Computed values

YAgSe2 (space group C2/m), -3% (100) biaxial strain by LDA => calculated electronic band gap 1.31 eV
Bi2S3 (space group Pccn), +2.4% (001) biaxial strain by r²SCAN => calculated electronic band gap 2.03 eV [observed: unstrained Bi2S3 (orthorhombic, Pnma): band gap = 1.3 eV]
SrFeCr2O8 (space group P-3m1), uniaxial [11-20] strain of -2% by mTASK => calculated electronic band gap 0.00 eV
BaAgN (space group C2/c) by HSE12s => calculated electronic band gap 1.21 eV
Mg2PtPd3 (space group Cmmm), +0.75% (001) biaxial strain by HSE12s => calculated electronic band gap 0.00 eV
NiPtAl2 (space group P4/mmm), +3% shear strain between [100] and [001] by HSE06 => calculated electronic band gap 0.00 eV
RbCdCl2Br (space group P4/mmm) by GW (G0W0 from HSE06) => calculated electronic band gap 3.80 eV
MnCuZn6 (space group P4/mmm), +2% (001) biaxial strain by PBEsol+SOC => calculated electronic band gap 0.00 eV
Y5SeP4 (space group R-3m) by HSE06 => calculated electronic band gap 0.00 eV
Mg7Pb (space group P-6m2) by HSE06 => calculated electronic band gap 0.00 eV
Sn3SSe5 (space group Cm) by r2SCAN+rVV10 => calculated electronic band gap 0.93 eV [observed: Sn3SSe5 (alloy, P-3m1): optical gap = 1.41 eV (300 K, piezoreflectance)]
C12H6N2O2S2 (space group P21/c), P = 6 GPa by rVV10 => calculated electronic band gap 0.74 eV